compound; symmetry; system; functional; remark; result; measured
YSe2; P-1; -; r²SCAN+D3(BJ)-ATM; -; V/N 26 A^3/atom; -
monoclinic TaInSr2O6; C2/m; O-site S (S_O) (3-fold site), substitution level 1/24; GW (G0W0 from r²SCAN); -; "calculated largest Eg near the Fermi energy 5.302 eV; calculated gap between the highest occupied and lowest unoccupied levels 5.302 eV"; undoped TaInSr2O6 (P21/c): band gap 3.84 eV (powder, diffuse reflectance)
hexagonal neptunium(III) bromide (0001); P63/m; film 8.7 angstroms in thickness; GGA-PBEsol; -; total magnetic moment per atom 1.0 μ_B/atom; -
BiAs3; R-3m; neutral Bi vacancy, 32-atom cell; MN12-SX; -; DOS within ~0.4 eV of EF 0.223 states/eV per atom; -
Zr6InC; R-3; B substituting for C, 1 in 4; r2SCAN meta-GGA; -; "length of lattice vector a 8.650 angstrom; cell length c 7.845 angstrom; doped-site bond distance d_avg, averaged over the 6 nearest neighbours 2.310 angstrom; ΔV/V (per-atom volumes) 0.579 %"; -
tetragonal Al4PdSi (110); I41/amd; film 10.5 angstroms in thickness; HSE06 hybrid DFT; -; work function Φ 4.4 eV; -
rhombohedral Cs3PS3; R3m; neutral Cs interstitial (Cs_i), 56-atom cell, μi = μi(pure element); HSE06 hybrid DFT; -; energy of formation 2.1 eV; -
tetragonal Pd3Mo2 (101); I4/mmm; film 8.1 angstroms in thickness; vdW-DF3-opt2; -; calculated band gap Eg 0.0 eV; -
BaAgAl3; I4mm; neutral Al vacancy (4-fold site), 25-atom cell, from the pure elements; GGA-PBEsol; -; energy of formation 1.2 eV; -
Nb4AlSiC2; P-6m2; In substituting for Si, 1 in 4; vdW-DF2; -; DOS within ~0.4 eV of EF 0.422 states/eV per atom; -
WMo2Ru3; P-6m2; -; GGA-PBEsol; -; formation energy 0.1 eV/atom; -
Pt2Ge; P31m; Au substituting for Pt (11-fold site), 1 in 18; HISS; -; DOS within ~0.4 eV of EF 0.113 states/eV per atom; -
tetragonal ordered Rb2S0.5Se0.5 (101); P4/mmm; film 13.5 angstroms in thickness; MS0; -; electron affinity (EA) 0.8 eV; -
monoclinic ordered Cs0.5Rb0.5KPtTe2; C2; -; GGA-PBEsol; doubtful; electron band mass 0.44 m0; -
orthorhombic Au2Mn; Pnma; neutral vacant Au site (Va_Au) (site 2 of 2), periodic cell with 24 atoms; GGA-PBEsol; -; "DOS within ~0.4 eV of EF 0.543 states/eV per atom; spin polarization around the Fermi energy -0.44 %; total spin moment ms of the cell 0.232 μB; max. atomic spin moment ms 4.011 μB"; -
rhombohedral CuCo4 (0001); R-3m; film 10.1 angstroms in thickness; DFT-LDA; -; work function Φ 5.2 eV; -
tetragonal potassium niobium oxide; -; O-site S (S_O) (next to 2 Nb), substitution level 1/24; CAM-B3LYP; -; "calculated largest Eg near the Fermi energy 4.936 eV; calculated gap between the highest occupied and lowest unoccupied levels 4.936 eV"; -
alpha-PbO2-type germanium oxide; -; Ge-site Mg (Mg_Ge), substitution level 1/8; GGA-PBEsol; -; "calculated largest Eg near the Fermi energy 1.948 eV; calculated gap between the highest occupied and lowest unoccupied levels 0.000 eV"; undoped GeO2 (rutile, P42/mnm): band gap 4.68 eV (10 K, optical absorption)
trigonal Zn2Ag2MgSr; P-3m1; -; GGA-PBEsol; -; DOS within ~0.2 eV of EF 0.408 states/eV per atom; -
monoclinic HgCu2Br3I; Cm; neutral vacant Br site (Va_Br) (site 2 of 2), periodic cell with 35 atoms; r2SCAN meta-GGA; -; "mean outward relaxation of the nearest neighbours around the defect -0.649 angstrom; maximum change in position of a host atom 2.536 angstrom"; -
LiSn3BiTe5; R3m; (11-20) surface, 8.8 Å film; LAK; doubtful: it includes the strain energy of another functional's geometry; surface energy 0.1 J/m2; -
hexagonal Zn3NiZr2 (10-10); P63/mmc; film 13.2 angstroms in thickness; HISS; -; calculated band gap Eg 0.0 eV; -
cubic PtRb2H6; Fm-3m; neutral vacant Pt site (Va_Pt), periodic cell with 36 atoms; GGA-PBEsol; doubtful: the result may have an error that comes from the set-up or the analysis; "mean outward relaxation of the nearest neighbours around the defect -0.836 angstrom; maximum change in position of a host atom 2.648 angstrom"; -
BaZrN2; P4/nmm; (100) surface, 10.3 Å film; HLE17; -; electron affinity (EA) 1.7 eV; -